Simulation summary

When CsRbAg2Se2 in P4mm is calculated with r2SCAN meta-GGA, the average volume per atom is 29.8 Å3/atom.

When MoNb5 in Cmmm ([010] axis strained uniaxially by -2.4%) is calculated with DFT (PBEsol), the average volume per atom is 17.0 Å3/atom.

We ran CHGNet 0.3.0 (machine-learned potential) on Cd3PBrI2 in Pm ([010] axis strained uniaxially by -0.75%) and found that its average volume per atom is 37.5 Å3/atom.

We ran PET-OMat-S (machine-learned potential) on Zn3BeS4 in P-43m and found that its average volume per atom is 18.6 Å3/atom.

When ZrPtAl in P-62m is calculated with PET-OMAD-S (machine-learned potential), the average volume per atom is 17.4 Å3/atom.

When ZnMoN2 in P63/mmc (-1.5% biaxial strain in the (10-10) plane) is calculated with AM05, the average volume per atom is 9.4 Å3/atom.

When GaInCdSe2Te2 in C2 ([001] axis strained uniaxially by -2.4%) is calculated with DFT (PBEsol), the average volume per atom is 30.0 Å3/atom.

We ran r2SCAN meta-GGA on Sc2PbTiO6 in R3 (+2.4% biaxial strain in the (0001) plane) and found that its average volume per atom is 12.8 Å3/atom.

When HfNa2Cs2Te4 in C222 is calculated with DFT (PBEsol), the average volume per atom is 42.4 Å3/atom.

We ran r2SCAN meta-GGA on MoTi5 in P4/mmm and found that its average volume per atom is 16.9 Å3/atom.

When Zn3CdBe3S7 in R3m is calculated with r²SCAN+D3(BJ)-ATM, the average volume per atom is 17.9 Å3/atom.

We ran HISS on NiTa in P4/nmm and found that its average volume per atom is 14.1 Å3/atom.

We ran HSE06 hybrid DFT on ZnPtLa in P-6m2 and found that its average volume per atom is 22.6 Å3/atom.

When unstrained In2Te5 (C2/c) is measured, the volume is 35.19 Å³/atom (diffraction). When In2Te5 in I4/m (-3% biaxial strain in the (001) plane) is calculated with HSE06 hybrid DFT, the average volume per atom is 34.1 Å3/atom.

When Al2Hf3B4 in R32 ([1-100] axis strained uniaxially by +0.8%) is calculated with DFT (PBEsol), the average volume per atom is 12.3 Å3/atom.

We ran r²SCAN-L on Ti3HfC2N2 in Cmmm and found that its average volume per atom is 10.4 Å3/atom.